{"compound": "Zr2Te2P", "system": "atomically thin sheet", "method": "DFT-PBEsol", "calculated band gap [eV]": 0.0}
{"compound": "(10-10) wurtzite ZnSe surface", "system": "13.8 Å slab", "experiment": "bulk ZnSe (wurtzite, P63mc): band gap 2.8 eV", "method": "LAK", "calculated band gap [eV]": 2.5}
{"compound": "α-Li2O", "experiment": "band gap 8.0 eV (single crystal)", "method": "GW (G0W0 from PBE)", "calculated band gap [eV]": 7.2}
{"compound": "Ga2TeSe", "space_group": "R3m", "system": "sheet, 1 layer", "experiment": "GaTe0.5Se0.5 (alloy, monoclinic, C2/m): band gap 1.8 eV (nanostructure, photoluminescence)", "method": "HSE06@PBE", "calculated band gap [eV]": 1.9}
{"compound": "(110) cubic GaAs surface", "system": "22.4 Å slab", "experiment": "bulk GaAs (cubic, F-43m): band gap 1.4 eV (298 K)", "method": "HSE06@PBE", "calculated band gap [eV]": 1.1}
{"compound": "(001) orthorhombic CuS surface", "space_group": "Cmcm", "system": "5.3 Å slab", "method": "DFT-PBE", "calculated band gap [eV]": 0.0}
{"compound": "orthorhombic Al2NP", "space_group": "Pmn21", "method": "HSEsol", "calculated band gap [eV]": 0.9}
{"compound": "GeSi3", "space_group": "R3m", "system": "(11-20) surface, 5.8 Å film, hydrogen-capped", "method": "DFT-r2SCAN", "calculated band gap [eV]": 1.7}
{"compound": "wurtzite InN", "space_group": "P63mc", "system": "(10-10) surface, 12.3 Å film", "experiment": "bulk InN (wurtzite, P63mc): band gap 0.7 eV (298 K, approximate)", "method": "DFT-r2SCAN", "calculated band gap [eV]": 0.4}
{"compound": "(010) orthorhombic TiSi surface", "space_group": "Cmmm", "system": "16.8 Å slab", "experiment": "bulk TiSi (Pnma): band gap 0 eV (metallic, no gap)", "method": "DFT-PBE", "calculated band gap [eV]": 0.0}
{"compound": "monoclinic MoSSe", "space_group": "Cm", "system": "atomically thin sheet, 3-layer-thick film", "experiment": "MoSSe (P3m1): optical gap 1.78 eV (film, 1 layer, 0 K, photoluminescence of the neutral exciton)", "method": "HSE06@PBE", "calculated band gap [eV]": 1.4}
{"compound": "orthorhombic TiTaSi4", "space_group": "F222", "method": "AM05", "calculated band gap [eV]": 0.0}
{"compound": "(010) orthorhombic GaAlN2 surface", "space_group": "Pmc21", "system": "5.5 Å slab", "method": "DFT-PBEsol", "calculated band gap [eV]": 2.2}
{"compound": "CoNi3Si4", "system": "(100) surface slab, film thickness ~8 Å, plane indexed on the ordered lattice, Sn replacing the outermost Si atoms", "method": "DFT (LDA)", "calculated band gap [eV]": 0.0}
{"compound": "(11-20) rhombohedral CoNiSi4 surface", "space_group": "R-3m", "system": "7.5 Å slab", "method": "vdW-DF-C09", "calculated band gap [eV]": 0.0}
{"compound": "monoclinic SnMoO5", "space_group": "P21/m", "system": "atomically thin sheet, 1L nanosheet", "method": "vdW-DF-C09", "calculated band gap [eV]": 2.3}
{"compound": "hexagonal AgBiBa6N2", "space_group": "P-6m2", "method": "DFT-HSE06", "calculated band gap [eV]": 0.0}
{"compound": "monoclinic Mo3S4SeTe", "space_group": "Cm", "system": "atomically thin sheet, 1L nanosheet", "method": "optB86b-vdW", "calculated band gap [eV]": 1.5}
{"compound": "cubic LaO", "space_group": "F-43m", "experiment": "LaO (NaCl type, Fm-3m): band gap 0 eV (metallic, no gap)", "method": "DFT-PBEsol", "calculated band gap [eV]": 0.0}
{"compound": "zinc-blende InAs", "experiment": "band gap 0.36 eV (zinc blende)", "method": "PBE0", "calculated band gap [eV]": 0.0}
{"compound": "monoclinic Bi3SbS3Te3", "space_group": "Pm", "system": "atomically thin sheet, 2-layer-thick film", "method": "HSE06@PBE", "calculated band gap [eV]": 0.8}
{"compound": "monoclinic Al4N3F3", "space_group": "C2", "method": "HSE06@PBE", "calculated band gap [eV]": 4.3}
{"compound": "triclinic Sn3MgO4", "space_group": "P-1", "method": "DFT-r2SCAN", "calculated band gap [eV]": 1.5}
{"compound": "rock-salt NaBr", "space_group": "Fm-3m", "system": "(110) surface, 6.4 Å film", "experiment": "bulk NaBr (NaCl structure, Fm-3m): band gap 7.5 eV", "method": "SCAN", "calculated band gap [eV]": 4.1}
{"compound": "La2Pt3AuSnSi3", "space_group": "P1", "method": "DFT-PBEsol", "calculated band gap [eV]": 0.0}
{"compound": "(11-20) trigonal InGaPSb surface", "space_group": "P3m1", "system": "4.3 Å slab", "method": "DFT-PBE", "calculated band gap [eV]": 1.4}
{"compound": "LaCuAl3", "space_group": "I4mm", "system": "(100) surface, 4.3 Å film", "method": "PBE+D3(BJ)", "calculated band gap [eV]": 0.0}
{"compound": "monoclinic InGa2Al3AsP5", "space_group": "Cm", "method": "DFT-PBEsol", "calculated band gap [eV]": 1.3}
{"compound": "(001) orthorhombic CsI3 surface", "space_group": "Pnma", "system": "10.5 Å slab", "experiment": "bulk CsI3 (Pnma): band gap 1.79 eV (single crystal)", "method": "HSE06@PBE", "calculated band gap [eV]": 2.8}
{"compound": "cubic CaRuO3", "experiment": "CaRuO3 (Pnma): band gap 0 eV (a metal, no gap)", "method": "DFT-PBE", "calculated band gap [eV]": 0.0}
{"compound": "(11-20) rhombohedral HgMgTe2 surface", "space_group": "R3m", "system": "4.6 Å slab", "method": "HSE06@PBE", "calculated band gap [eV]": 2.6}
{"compound": "trigonal NaCuCl2", "space_group": "P3m1", "method": "DFT-HSE06", "calculated band gap [eV]": 2.8}